At the SCAN level, SrSn3 intermetallic (#221) (remark: doubtful: it includes the strain energy of another functional's geometry) shows a ΔE_f of -0.4 eV/atom. At the PET-OMAD-S (machine-learned potential) level, the (10-10) surface of scandium indium nitride (ScInN2) (#166) (3.7 Å film) shows a specific surface energy of 1.7 J m⁻². At the r2SCAN level, a two-dimensional (2D) nanosheet of anhydrous lithium hydroxide shows an ionization energy of 5.4 eV. At the SevenNet-0 (machine-learned potential) level, the (0 0 1) surface of PdAu2 intermetallic (#139) (12.1 Å film) shows a specific surface energy of 0.9 J m⁻². At the r2SCAN level, the (1 0 0) Cd2ZnSSe2 surface (#119) (8.4 Å film) shows an ionization energy of 6.0 eV. According to PBEsol, zirconium incorporated on the niobium sublattice in hafnium tantalum niobium carbide (HfTaNbC3) (#156) (1 in 4) has a substitution energy of -0.8 eV. At the MACE-MPA-0 (machine-learned potential) level, the (010) surface of Al5InP3As3 (Cm) (17.9 Å film) shows a specific surface energy of 0.6 J m⁻². According to PBE, langasite-type Sr3Ga3Si2TaO14 has a calculated largest eigenvalue gap in the neighborhood of the Fermi level of 4.047 eV and a calculated HOMO-LUMO gap of 4.047 eV. According to PBE, the (10-10) Na3As-type trisodium antimonide surface (4.6 Å film) has a specific surface energy of 0.4 J m⁻². At the PBEsol level, the (11-20) In2PSb surface (#160) (4.4 Å film) shows an electron affinity of 3.6 eV. According to rVV10, Fe2SSe (#11) (remark: doubtful) has a density of states N(E) averaged over approximately E_F ± 0.2 eV of 0.646 states/eV per atom. At the PBE+D3(BJ) level, indium gallium selenide (InGaSe2) (#160) (remark: without LO-TO splitting) shows a highest Γ-point phonon frequency of 263 1/cm. According to PBE, As substituting for Pb (next to 1 C) in a sheet of Pb3Si2C3 (8.33% As) has a thickness between the outermost atoms of 11.98 angstrom, a mean separation between the doped site and its nearest neighbour (NN) of 2.078 angstrom and a relative variation of the area per atom of -0.644 %. At the SevenNet-0 (machine-learned potential) level, chlorine incorporated on the oxygen sublattice (next to 2 P) in zirconium(IV) pyrophosphate (#205) (1 in 28) shows a substitution energy of 3.7 eV. At the PBE level, cesium rubidium tin iodide (CsRbSnI6) (#216) shows a volume of 48 Å³/atom. At the SevenNet-l3i5 (machine-learned potential) level, neutral indium on the antimony site (next to 3 Ga and 1 In) in In3Ga2As3Sb2 (#8) (30-atom cell, from the pure elements) shows a formation enthalpy of 0.8 eV. According to PET-OMat-S (machine-learned potential), Pb3CdSn2Te4Se2 (#65) has a maximum zone-centre phonon frequency ω_max of the modelled cell of 107.8 1/cm. Measurements on bulk SiO2 (P3121) find a band gap of 8.6 eV (XPS valence edge plus core-level electron energy loss onset). At the HSE06@PBE level, the (0001) α-quartz silicon(IV) oxide surface (7.4 Å film) shows a calculated energy band gap of 5.4 eV. According to PBEsol, PtAu intermetallic (#187) (remark: doubtful) has a density of states N(E) averaged over approximately E_F ± 0.2 eV of 0.508 states/eV per atom. At the PBE level, a two-dimensional (2D) nanosheet of Sb4SSe5 shows an ionization energy of 5.3 eV. At the PET-OMat-S (machine-learned potential) level, cobalt monoaluminide (#166) shows a volume of 12 Å³/atom. At the PBE level, sulfur incorporated on the bromine sublattice in antiperovskite trisodium oxybromide (14.3% S) shows a total spin moment m_s of the cell of 0.999 μ_B and a largest on-site spin moment of 0.145 μ_B. At the LDA level, the (0 0 1) surface of PdNi5Al6 intermetallic (#12) (18.4 Å film) (remark: doubtful: it includes the strain energy of another functional's geometry) shows a specific surface energy of 1.9 J m⁻². Experimentally, bulk GeO2 (hexagonal, quartz type, P3121) has a band gap of 6.6 eV. According to HSE06, the (0001) hexagonal germanium(IV) oxide surface (7.5 Å film) has a calculated min. direct gap of 4.692 eV. At the PBEsol level, HfTiGe2O8 (#71) shows a static k value of 33. According to PBE+D3(BJ), iron incorporated on the molybdenum sublattice in 2H-molybdenum(IV) selenide (1 in 8) has a lattice parameter a of 3.280 angstrom, a unit-cell edge length c of 12.66 angstrom, a mean dopant–neighbour distance over the 6 closest atoms of 2.454 angstrom and a per-atom volume change ΔV/V_0 of -0.345 %. At the PBE level, Si4GeC3 (#215) (remark: doubtful) shows a density of states N(E) averaged over approximately E_F ± 0.4 eV of 0.116 states/eV per atom. According to MACE-MPA-0+D3(BJ) (machine-learned potential), K2NaTaNb2O9 (#6) has a maximum zone-centre phonon frequency ω_max of the modelled cell of 888.4 1/cm and a mixing energy relative to K3TaNb2O9 and Na3TaNb2O9 in the Amm2 structure of 1.063 meV atom⁻¹. According to PBE, a neutral silicon vacancy (next to 2 Hf, 9 Si, 2 Ti and 1 W) in hafnium titanium tungsten silicide (Hf2TiWSi8) (#21) (24-atom cell) has a density of states N(E) averaged over approximately E_F ± 0.4 eV of 0.352 states/eV per atom. According to SevenNet-0+D3(BJ) (machine-learned potential), lithium orthothiogermanate (#63) has a Debye temperature (elastic) of 301.9 K. At the rev-vdW-DF2 level, the (0 1 0) LiSbSe2 surface (#11) (17.2 Å film) shows an ionization energy of 5.1 eV. At the PBE+D3 level, a (0001)-oriented slab of trigermanium tetranitride (about 8 Å thick, with As for the outermost N) shows a calculated min. direct gap of 0.936 eV.